cristobalite-like BPO₄, P = 4 GPa
functional: r2SCAN meta-GGA
volume: 9.9 Å^3/atom
measured: BPO4 (I-4) at ambient pressure: volume 10.38 Å³/atom (diffraction)

WSTe (P-3m1)
functional: r2SCAN+D3(BJ)
volume: 21.5 Å^3/atom

ScPt₂Sn (P4/mmm)
functional: HSE06 hybrid DFT
C44: 45.71 GPa

Rh₂AuZn₃ (Cmmm)
functional: r2SCAN meta-GGA
density of states N(E) averaged over approximately EF ± 0.2 eV: 0.189 states/eV per atom

Tl₇Sn₃ (C2/m)
functional: r2SCAN meta-GGA
calculated band-gap energy: 0.00 eV

MoO₃ (P-42₁m)
functional: HSE06 hybrid DFT
volume: 14.1 Å^3/atom
measured: MoO3 (Pnma): volume 12.69 Å³/atom (diffraction)

CaCu₂Sn₂ (C2/m)
functional: rVV10
enthalpy of formation: -0.30 eV/atom

Ti₂W (I4/mmm), biaxially strained by +3% in the (001) plane
functional: EAM (force field)
remark: without LO-TO splitting
ω_max(Γ): 273 cm-1

Ta₂CrFe (Fm-3m), biaxially strained by +1% in the (001) plane
functional: PET-OMat-S (machine-learned potential)
remark: without LO-TO splitting
ω_max(Γ): 276 cm-1

Cd2Zn3S3Se2 (R3m)
functional: HSE06 hybrid DFT
calculated band-gap energy: 1.71 eV

Co₂FeZn (P4/mmm)
functional: r2SCAN meta-GGA
density: 8.569 g cm⁻³
mean nearest-neighbour distance: 2.472 Å
unit-cell edge length a: 3.927 Å
unit-cell parameter c: 3.004 Å
mean distance between the zinc site and the 8 closest atoms: 2.472 Å

Ag₂HgSnTe₄ (I-42m)
functional: DFT (PBEsol)
enthalpy of formation: -0.10 eV/atom

CoPS (P213)
functional: HSE06 hybrid DFT
enthalpy of formation: -0.60 eV/atom

Al₃As₃Si₃Se₂S (P31m)
functional: rev-vdW-DF2
volume: 23.8 Å^3/atom

V₂IrC (R3m)
functional: r2SCAN+SOC
density of states N(E) averaged over approximately EF ± 0.2 eV: 0.492 states/eV per atom
mean magnitude of the group velocity on the Fermi surface: 3.175 10⁵ m/s

Sc₅RuAl₄ (P4/mmm)
functional: AM05
density of states N(E) averaged over approximately EF ± 0.2 eV: 0.398 states/eV per atom

CdZn2STe2 (I-4m2), +3% uniaxial strain along [001]
functional: DFT (PBEsol)
volume: 26.8 Å^3/atom

MnFeSe₂ (P-4m2)
functional: N12-SX
maximum atom-resolved spin moment: 3.088 Bohr magnetons

wurtzite MgTe, -1% uniaxial strain parallel to [11-20]
functional: DFT-LDA
static k value: 7.8
measured: unstrained MgTe (β, wurtzite, P63mc): static permittivity 6.1

Cu₃Al (I4/mmm)
functional: HISS
volume: 12.4 Å^3/atom

Ti2NiPd2 (Cm)
functional: EAM (force field)
VRH shear modulus G: 32.36 GPa
isotropic Young's modulus in the Voigt–Reuss–Hill (VRH) scheme: 89.58 GPa
maximum zone-centre phonon frequency ω_max of the modelled cell: 285.2 cm-1
ν_VRH: 0.384
polycrystalline longitudinal sound velocity: 4.666 km/s
S-wave velocity of the polycrystalline material: 2.025 km/s

Mg₂AgAlTe₄ (I-42m)
functional: r2SCANh
calculated lowest direct band-gap energy E_dir: 2.796 eV

MgZrIrIn (F-43m), (001) in-plane biaxial strain of +3%, no out-of-plane cell relaxation
functional: r2SCANh
calculated band-gap energy: 1.11 eV

ordered Sn₀.₄Si₀.₆ (Imm2), P = 6 GPa
functional: HISS
remark: doubtful
calculated band-gap energy: 0.22 eV